WC run on (100)-oriented orthorhombic GaAlN2 surface (space group No. 29), 13.6-Å-thick slab (remark: doubtful: it includes the strain energy of another functional's geometry) finished: specific surface energy = 2.14 J m⁻²
DFT-HSE06 run on rhombohedral Mn3Ge (space group No. 166) finished: DOS within ~0.4 eV of EF = 0.546 states/eV per atom, near-EF spin polarization = -59.33 %, max. atomic spin moment ms = 4.389 μB [experiment: Mn3Ge (P63/mmc): ordered moment 2.2 μB (for Mn, give or take 0.1, at 10 K, by polarised neutron diffraction, on a single crystal)]
GW (G₀W₀@PBEsol) run on monoclinic PbCd5S3Te3 (space group No. 8) finished: calculated largest spacing between adjacent energy levels near the Fermi level = 1.527 eV, calculated energy gap between occupied and unoccupied states = 1.527 eV
BLYP run on tetragonal Cu2ZnBr4 (space group No. 111) finished: E_form = -0.75 eV/atom